Simulation summary

Q: What does r2SCAN give for a BeCd₄Mg₁₁Te₁₆(001) slab in No. 121?
A: The γ_surf is 0.7 J/m².

Task: estimate the r2SCAN result for an IrCa₂(101) slab in No. 140.
Answer: γ_surf 0.7 J/m²

Task: estimate the r2SCAN result for PbCu₂Tm₂ in No. 127.
Answer: volume 21 Å³/atom

Q: What does PBEsol give for NiSr₂Ge₃ in No. 69?
A: The formation energy is -0.6 eV per atom.

Task: estimate the r2SCAN result for V₁₆TiZr₇O₅₆ in No. 148.
Answer: total magnetic moment per atom 0.0 μ_B/atom

Q: What does RPBE give for an AlBeB(111) slab in No. 216?
A: The E_ads of OH (RPBE) is -1.48 eV.

Q: What does r2SCAN give for CrBa₅N₅ in No. 12?
A: The bulk modulus B is 36 GPa.

Q: What does r2SCAN give for Zr21S8 in I4/m?
A: The formation energy is -1.0 eV per atom.

Task: estimate the r2SCAN result for a Re₃VZr₂(101̄1) slab in No. 194.
Answer: γ_surf 3.0 J/m²

Q: What does r2SCAN give for Cu6MoO8 in Pm-3?
A: The shear modulus is 42 GPa and the modulus of elasticity in tension is 117 GPa.

Task: estimate the r²SCAN+U result for ScFeLi₂O₄ in No. 74.
Answer: shear modulus 77 GPa and modulus of elasticity in tension 192 GPa

Task: estimate the r2SCAN result for the (112) surface of ScPd5Sn in P4/mmm.
Answer: γ_surf 1.4 J/m²

Task: estimate the r2SCAN result for CoAs in Pnma.
Answer: volume 13 Å³/atom
In the lab, it shows a volume of 13.52 Å³/atom (diffraction).

Q: What does r²SCAN+rVV10 give for Sc₃NaSe₄ in No. 166?
A: The formation energy is -1.8 eV per atom.

Q: What does r2SCAN give for NiGa8Sn7F40 in P1?
A: The crystallographic density Dx is 4.82 g/cm3, the ΔE vs. competing phases is 30 meV atom⁻¹ and the cohesive energy is 4.18 eV per atom.

Task: estimate the r2SCAN result for a ScLuO₃(112̄0) slab in No. 185.
Answer: E_vac − E_VBM 5.8 eV

Q: What does the study of adsorption in HSE06 (starting from r²SCAN's structures) give for a K₂HfB₂O₆(0001) slab in No. 166?
A: The E_ads of OH (HSE06) is 2.53 eV.

Q: What does RPBE give for a NpRbO₃(100) slab in No. 221?
A: The Ead of N using RPBE is 4.69 eV.

Task: estimate the HSE06 result for ilmenite-type MgGeO₃ in No. 148.
Answer: total (electronic + ionic) dielectric constant 10
Measurements on MgGeO3 (Pbca) find a static permittivity of 6.8 (polycrystal, microwave dielectric measurement).

Task: estimate the r2SCAN result for a Ga₂BaO₄(101̄1) slab in No. 173.
Answer: γ_surf 1.1 J/m²

Q: What does HSE06 give for Al₂Zn₃Se₆ in No. 146?
A: The calculated minimum direct band gap is 2.80 eV, the calculated band gap with SOC is 2.72 eV, the crystallographic density Dx is 4.50 g/cm3 and the ΔE vs. competing phases is 21 meV atom⁻¹.

Task: estimate the r2SCAN result for InZnAgSe₃ in No. 8.
Answer: volume 26 Å³/atom

Task: estimate the r2SCAN result for a neutral Fe vacancy in Fe3Si in Fm-3m.
Answer: total magnetic moment difference (cell with one vacancy minus perfect cell) -0.25 μ_B

Q: What does HSE06 give for MnAl2O4 spinel in Fd-3m?
A: The calculated minimum direct band gap is 4.59 eV.

Q: What does r²SCANh give for Zn8Ge3Si4CP16 in I-4?
A: The calculated band gap is 1.6 eV.

Task: estimate the r2SCAN result for a dilute Cu impurity in AlIr₇ in No. 225.
Answer: dissolution energy of copper 0.15 eV, solution enthalpy ΔH_sol of Cu at the solid solubility limit 0.35 eV, ΔV per Cu atom -1.2 Å3 and ΔH_sol(saturation) − ΔH_sol(elemental reference) 0.20 eV

Task: estimate the r2SCAN result for the (10-11) surface of CaTi2N3 in P-3m1.
Answer: γ_surf 1.4 J/m²

Task: estimate the r²SCAN+rVV10 result for ZnHo₂Sb₄ in No. 115.
Answer: formation energy -0.8 eV per atom

Q: What does r²SCAN+rVV10 give for Ta₃O₆N in No. 8?
A: The volume is 14 Å³/atom.

Task: estimate the r2SCAN result for GaTa₃C in No. 63.
Answer: direction-averaged CLTE at 300 K (full QHA with r2SCAN) 6.4 ppm/K and r²SCAN fraction of the positive part of CTE(300 K) compensated by modes with γi < 0 0.00 %

Task: estimate the r²SCAN+rVV10 result for BaSeO4 in Pnma.
Answer: total magnetic moment per atom 0.0 μ_B/atom

Task: estimate the HSE06 result for Ag3MnF7 in P4/mnc.
Answer: calculated minimum direct band gap 2.51 eV and calculated band gap with SOC 2.46 eV